DFT results

compound & space group & system & experiment & method & calculated band gap [eV] \\
\hline
V$_{6}$AlGa & P-4m2, tetragonal & -1% (001) biaxial strain & - & r²SCAN & 0.00 \\
GaAl$_{4}$N$_{5}$ & I-4, tetragonal & uniaxially strained by +3% along [110] & - & GW (G0W0@r²SCAN) & 4.62 \\
C$_{4}$H$_{6}$N$_{2}$Te$_{2}$Ge & Pmmn, orthorhombic & under 1 GPa pressure & - & LDA & 2.33 \\
C$_{16}$H$_{16}$N$_{2}$S$_{4}$ & P-1, triclinic & under 4 GPa pressure & - & DD-RSH-CAM & 3.61 \\
AgZn2GaS4 & Ama2 & - & - & N12-SX & 1.59 \\
WOBr$_{4}$ & I4, tetragonal & -0.75% (001) biaxial strain & - & r²SCAN+rVV10 & 1.25 \\
BaIrF$_{6}$ & R-3m, rhombohedral & - & - & SOGGA & 0.00 \\
Ti$_{5}$VRhNi & Pmm2, orthorhombic & - & - & HISS & 0.00 \\
Ge$_{2}$SiN$_{4}$ & I-42d, tetragonal & uniaxially strained by +1% along [001] & - & HSE & 4.34 \\
TiO$_{2}$-II & Pbcn, orthorhombic & - & TiO2 (Pbcn): band gap 3.18 eV (powder, nanostructure, valence-loss EELS and UV-VIS diffuse reflectance) & PBEsol+U & 2.91 \\
NiBr$_{3}$ & R-3c, rhombohedral & - & - & r²SCAN & 0.00 \\
Cs2Lu2Bi2S & I4/mmm & +2.4% uniaxial strain along [100] & - & GGA-PBEsol & 0.00 \\